First-principles data

Compound	Symmetry	Case	Theory	Remark	Result	experimental value
wurtzite InN	P63mc	-	DFT (LDA)	without LO-TO splitting	highest optical phonon frequency at Γ 579 cm-1	InN (F-43m): highest zone-centre phonon = 457 cm⁻¹ (film, Raman scattering)
Al3NiRu2	Cmmm, #65	+1.5% (001) biaxial strain	SevenNet-l3i5 (machine-learned potential)	-	cell volume per atom 13.4 Å³/atom	-
As2GeKNa	Ima2, #46	-	WC	-	E_form -0.35 eV/atom	-
CdMg2O4Zn	Pm, #6	+2% (001) biaxial strain	DFT-PBEsol	-	lowest optical-branch frequency at the BZ center (negative for an imaginary mode) 82.46 cm-1	-
Mo3Ni	R-3m, #166	-	DFT-PBE	-	crystallographic density Dx 9.775 g/cm³; average nearest-neighbor distance 2.673 Å; lattice parameter along the a axis 4.366 Å; unit-cell parameter c 10.70 Å; average distance from the Ni site to its 8 nearest neighbors 2.674 Å	-
Cu3Sn	P63/mmc	-1% biaxial strain in the (0001) plane	DFT (LDA)	-	strain perpendicular to the (0001) plane 0.976 %	-
GaB7N4P4	Pmm2	-	DFT (LDA)	doubtful: it includes the strain energy of another functional's geometry	E_form -0.44 eV/atom	-
MoSe6W2	-	nanosheet	SCAN	-	VBM depth below vacuum 5.34 eV	-
AgAl	R-3m, #166	[0001] axis strained uniaxially by +0.8%	DFT-PBE	-	lattice parameter along the a axis 2.959 Å; unit-cell parameter c 13.47 Å; crystallographic density Dx 6.577 g/cm³; average nearest-neighbor distance 2.821 Å; shortest Ag–neighbor distance in the first coordination shell 2.821 Å; longest center-to-vertex distance in the Ag coordination polyhedron 2.959 Å	-
FeIr2O12Sr7	R32, #155	-	PBE+U	-	lattice parameter along the a axis 9.797 Å; unit-cell parameter c 11.59 Å	-
Ga2NbO8Ta	I-4m2, #119	-	MACE-MPA-0 (machine-learned potential)	without LO-TO splitting	highest optical phonon frequency at Γ 895 cm-1	-
AlAs3Ga3Sb	P3m1, #156	-	GFN1-xTB (tight binding)	-	lowest optical-branch frequency at the BZ center (negative for an imaginary mode) 18.77 cm-1	-